Simulation summary

Task: estimate the r2SCAN+U result for CoMn3O4 [Cmmm].
Answer: crystal density 5.62 g/cm3 and energy above the convex hull of competing phases 26 meV per atom

Q: What does r2SCAN meta-GGA give for KNbMnH6 [C2/c]?
A: The crystal density is 2.95 g/cm3 and the atomization energy per atom is 2.84 eV atom⁻¹.

Task: estimate the HSE06 hybrid DFT result for Ag2In2Te3S [C2].
Answer: heat of formation -0.44 eV atom⁻¹

Q: What does PBE force theorem give for Sc2HfFe6 [Imma] (transition: Curie)?
A: The θ_CW (magnetic force theorem) is 1272 K, the force-theorem magnon bandwidth is 548 meV and the magnon stiffness calculated with the force theorem is 624 meV Å².

Q: What does r2SCAN meta-GGA give for RbCuI2 (rubidium copper iodide) [I-4m2]?
A: The average volume per atom is 34.8 Å³ per atom.

Q: What does r2SCAN meta-GGA give for NaBa4Bi3O12 (sodium barium bismuth oxide) [Im-3m]?
A: The computed direct band gap is 1.17 eV.

Task: estimate the r2SCAN meta-GGA result for Ca2Pb intermetallic [Pnma].
Answer: heat of formation -0.72 eV atom⁻¹
Experimentally, it has a formation enthalpy of -212 kJ/mol (298 K).

Q: What does r2SCAN+rVV10 give for Mo3SbS3 [R-3]?
A: The average volume per atom is 19.0 Å³ per atom.

Q: What does HSE06 hybrid DFT give for CsRuO3 (cesium ruthenium oxide) [P63/mmc]?
A: The total magnetic moment per atom is 0.00 μ_B/atom.

Q: What does r2SCAN+U+rVV10 give for FeNbCl6 (iron niobium chloride) [P-1] (remark: the magnetic order is undecided)?
A: The largest atom-resolved magnetic moment is 3.57 Bohr magnetons, the saturation magnetization is 0.19 T and the min(E_non-FM) − E_FM is 1 meV per magnetic atom.

Q: What does r2SCAN+U fit to orders give for Rb3NiF5 (rubidium nickel fluoride) [P4/mmm] (transition: Néel)?
A: The θ_CW (fit to energies of magnetic configurations) is -178 K, the magnon bandwidth W from a fit to the energies of magnetic configurations is 44 meV and the magnon velocity from energy mapping is 19.4 km/s.

Task: estimate the r2SCAN meta-GGA result for RaRu2O6 (radium ruthenium oxide) [Fd-3m].
Answer: largest atom-resolved magnetic moment 1.39 Bohr magnetons, saturation magnetization 0.00 T and min(E_non-FM) − E_FM -126 meV per magnetic atom

Task: estimate the PBEsol+DMFT at 600 K result for gamma-Fe2SiO4 [Fd-3m] (double counting: following, kelvin: 600).
Answer: proportion of states on the magnetic ions at the poorer edge of the DMFT band gap, defined as 0 if the gap is absent or set by a broad band 61 %

Task: estimate the r2SCAN meta-GGA result for CaIrO4 [P21/c].
Answer: average volume per atom 12.6 Å³ per atom

Q: What does r2SCAN+rVV10 give for Co2FeSe4 (cobalt iron selenide) [C2/m]?
A: The crystal density is 6.85 g/cm3, the energy above the convex hull of competing phases is 42 meV per atom, the atomization energy per atom is 3.99 eV atom⁻¹ and the electronic density of states at the Fermi level N(E_F) is 0.35 per eV per atom.

Q: What does r2SCAN+U give for Mn5O8 (manganese oxide) [R-3m]?
A: The average volume per atom is 10.7 Å³ per atom.
When Mn5O8 (C2/m) is measured, the volume is 10.42 Å³/atom (diffraction).

Task: estimate the r2SCAN meta-GGA result for Pd2AuBi intermetallic [Fm-3m].
Answer: crystal density 14.10 g/cm3, energy above the convex hull of competing phases 24 meV per atom, atomization energy per atom 3.67 eV atom⁻¹ and electronic density of states at the Fermi level N(E_F) 0.33 per eV per atom

Q: What does HSE06 hybrid DFT give for VCl2 (vanadium chloride) [Pmma]?
A: The computed VBM–CBM gap is 3.40 eV.

Q: What does r2SCAN+rVV10 give for NaBiSe2 (sodium bismuth selenide) [R-3m]?
A: The crystal density is 6.14 g/cm3, the energy above the convex hull of competing phases is -84 meV per atom and the atomization energy per atom is 3.13 eV atom⁻¹.
In experiments on NaBiSe2 (NaCl type, disordered cations, Fm-3m), the density is 6.4 g/cm³ (powder, pycnometer).

Q: What does HSE06 hybrid DFT give for CrTiO3 (chromium titanium oxide) [R3c]?
A: The total magnetic moment per atom is 0.40 μ_B/atom.

Q: What does DFT (PBE) give for YbGa2 intermetallic [P63/mmc]?
A: The K_0 is 56 GPa.

Task: estimate the PBE+U result for CrO(OH) [P213].
Answer: average volume per atom 7.7 Å³ per atom
Measurements on CrO(OH) (Pmn21) find a volume of 7.82 Å³/atom (diffraction).

Task: estimate the r2SCAN+U result for LiFeSi2O6 [P21].
Answer: average volume per atom 26.9 Å³ per atom
When LiFeSi2O6 (C2/c) is measured, the volume is 10.42 Å³/atom (diffraction).

Q: What does r2SCAN meta-GGA give for CuIrF6 (copper iridium fluoride) [P-1]?
A: The largest atom-resolved magnetic moment is 0.75 Bohr magnetons, the saturation magnetization is 0.24 T and the min(E_non-FM) − E_FM is 10 meV per magnetic atom.

Q: What does HSE06 hybrid DFT give for Li3LuBi2 [P-3m1]?
A: The heat of formation is -0.75 eV atom⁻¹.

Task: estimate the r2SCAN meta-GGA result for Ca5GaSn3 intermetallic [P63/mcm].
Answer: computed VBM–CBM gap 0.00 eV

Q: What does DFT (PBE) give for MgMnO3 (magnesium manganese oxide) [R-3]?
A: The crystal density is 4.27 g/cm3, the energy above the convex hull of competing phases is -2 meV per atom and the atomization energy per atom is 5.09 eV atom⁻¹.

Task: estimate the r2SCAN meta-GGA result for NaCu3Mn4O12 (sodium copper manganese oxide) [Im-3].
Answer: largest atom-resolved magnetic moment 2.39 Bohr magnetons, saturation magnetization 0.64 T and absolute value of the spin polarization at E_F 100 %

Task: estimate the r2SCAN meta-GGA result for Rb2BeF4 (rubidium beryllium fluoride) [Pnma].
Answer: computed VBM–CBM gap 7.88 eV

Q: What does r2SCAN meta-GGA give for Cs2CdGeI6 [Amm2]?
A: The heat of formation is -1.03 eV atom⁻¹.

Task: estimate the DFT (PBE) result for Sc3Sb [Pm-3m].
Answer: total magnetic moment per atom 0.49 μ_B/atom

Task: estimate the r2SCAN meta-GGA result for Sr4FeOS4 [P63mc].
Answer: heat of formation -2.17 eV atom⁻¹